We ran HSE06@PBE on rhombohedral ordered Cd$_{0.5}$Hg$_{0.5}$S (R3m) and found that its calculated bandgap energy is 0.98 eV. When 4H-SiC (P63mc) (+1.5% biaxial strain in the (0001) plane) is calculated with LDA, the calculated minimum direct band gap is 3.315 eV. Measurements on unstrained SiC (3C, F-43m) find a smallest direct gap of 6.0 eV (298 K). We ran HSE06 on HfZrSi2O8 (I-4m2) and found that its calculated minimum direct band gap is 6.854 eV. We ran PBEsol on tetragonal SnGaFe$_6$ (P4/mmm) (at 5 GPa) and found that its cell parameter a is 3.670 angstrom, its c-axis length is 7.172 angstrom, its mass density is 8.997 g cm⁻³, its mean nearest-neighbour (NN) spacing is 2.528 angstrom, its shortest Sn–neighbor distance in the first coordination shell is 2.595 angstrom and its first-shell Sn bond distance (max.) is 2.627 angstrom. When CsRbPtI6 (F-43m) (-2.4% biaxial strain in the (111) plane) is calculated with PBEsol, the atomic volume is 37.8 Å³/atom. When VSeNbO6 (Ima2) is calculated with PBE+U, the maximum spin magnetic moment on a single atom is 1.020 μB. When trigonal Ga$_2$NSb (P3m1) is calculated with revTPSS, the density of states within about 0.4 eV of the Fermi energy is 0.321 states/eV per atom. We ran MACE-MPA-0 (machine-learned potential) on orthorhombic Nb$_3$TaC$_2$N$_2$ (Pmm2) (-1.5% biaxial strain in the (100) plane) and found that its total energy per atom referenced to zero strain is 8.965 meV atom⁻¹ and its direction-averaged in-plane stress σ$_{ip}$ (positive for tension) is -8.760 GPa. When monoclinic SnGe$_2$O$_6$ (C2) is calculated with PBEsol, the conduction-band effective mass is 0.38 mₑ. We ran r2SCAN on triclinic V$_4$FeCuO$_{12}$ (P$\bar{1}$) (+1% uniaxial strain along [100]) and found that its maximum spin magnetic moment on a single atom is 3.727 μB. When hexagonal VBaSe$_3$ (P6$_3$/mmc) (spins ferromagnetic) is calculated with PBEsol (remark: doubtful: it includes the strain energy of another functional's geometry), the formation energy is -1.21 eV atom⁻¹. We ran rSCAN on hexagonal PtLi$_2$ (P6$_3$/mmc) and found that its density of states within about 0.2 eV of the Fermi energy is 0.130 states/eV per atom. When orthorhombic PdPt$_5$Ge$_2$Si (Amm2) is calculated with PBEsol, the first-shell Pd bond distance (max.) is 2.900 angstrom. We ran PBEsol on tetragonal La$_2$Sb (I4/mmm) (-0.8% biaxial strain in the (001) plane) and found that its density of states within about 0.2 eV of the Fermi energy is 1.315 states/eV per atom, its total energy per atom referenced to zero strain is 1.553 meV atom⁻¹ and its direction-averaged in-plane stress σ$_{ip}$ (positive for tension) is -0.874 GPa. We ran PET-OMAD-S (machine-learned potential) on hexagonal Li$_5$Hg (P$\bar{6}$m2) and found that its lowest zone-center optical phonon frequency (negative if imaginary) is 47.13 cm^-1. When rhombohedral Al$_3$LuO$_6$ (R3) is calculated with SevenNet-0 (machine-learned potential), the elastic stiffness coefficient c$_{44}$ is 95.78 GPa, the Poisson's ratio (Hill) is 0.280, the polycrystalline longitudinal elastic wave velocity v$_l$ is 7.301 km/s, the transverse wave speed c$_T$ in a polycrystalline solid is 4.034 km/s and the Debye temperature Θ$_D$ from the average sound velocity is 626.6 K. When monoclinic Ga$_2$BAs$_2$Sb (Cm) is calculated with PET-OMat-S (machine-learned potential), the lowest zone-center optical phonon frequency (negative if imaginary) is 63.27 cm^-1. When monoclinic Sr2SeSO2 (Cc) (under biaxial strain of +3% in the (001) plane, other dimensions fixed) is calculated with PET-MAD-S 1.6+D3(BJ) (machine-learned potential), the total energy per atom referenced to zero strain is 16.64 meV atom⁻¹ and the direction-averaged in-plane stress σ$_{ip}$ (positive for tension) is 3.894 GPa. When monoclinic ordered Hf$_{0.5}$Ti$_{0.5}$Si (P2$_1$/m) is calculated with PBEsol, the shortest Ti–neighbor distance in the first coordination shell is 2.578 angstrom and the first-shell Ti bond distance (max.) is 2.813 angstrom. When Ti2SiGe (C2/m) (-3.6% biaxial strain in the (001) plane, other dimensions held) is calculated with PBEsol, the calculated bandgap energy is 0.00 eV. We ran revPBE on orthorhombic Sn$_2$SbVO$_6$ (Pmm2) and found that its magnetization M is 0.08 μB/atom. We ran PBE on trigonal Cu$_3$Se$_2$Te (P3m1) (+3% biaxial strain in the (0001) plane) and found that its density of states within about 0.4 eV of the Fermi energy is 0.375 states/eV per atom. When L11 CuPt (R-3m) is calculated with AM05, the density of states within about 0.2 eV of the Fermi energy is 0.425 states/eV per atom and the average band velocity magnitude at E$_F$ is 7.391 10⁵ m/s. When rhombohedral TiNiCl$_6$ (R3) (-1.5% biaxial strain in the (0001) plane) is calculated with rev-vdW-DF2, the out-of-plane strain ε$_⊥$ for the (0001) orientation is 0.611 %. We ran rev-vdW-DF2 on LuIn3 (Pm-3m) (-3.6% biaxial strain in the (001) plane) and found that its atomic volume is 22.8 Å³/atom. In experiments on unstrained LuIn3 (Pm-3m), the volume is 23.59 Å³/atom (diffraction). We ran PET-OMat-S (machine-learned potential) on monoclinic IrRu$_2$ (C2/c) and found that its formation energy is -0.05 eV atom⁻¹. We ran PW91 on CsKGe2Cl6 (P4/mmm) and found that its calculated bandgap energy is 0.61 eV. We ran PBE on monoclinic CoTiLiNaO$_4$ (Cm) and found that its atomic volume is 10.2 Å³/atom. When tetragonal Sc$_2$YLaO$_6$ (P4/mmm) is calculated with PBEsol, the direction-averaged hole mass m$_h$ (harmonic mean) is 0.692 mₑ. When hexagonal FeAs (P6$_3$/mmc) (started as P63/mmc) is calculated with MS2, the magnetization M is 0.32 μB/atom. We ran PBEsol on trigonal Al$_2$GaN$_3$ (P3m1) (P3m1 order with 33% unlike pairs) and found that its formation energy is -1.17 eV atom⁻¹. When CoNiCu (I4mm) is calculated with PBE, the cell parameter a is 2.501 angstrom, the c-axis length is 10.79 angstrom, the mass density is 8.917 g cm⁻³ and the mean nearest-neighbour (NN) spacing is 2.464 angstrom.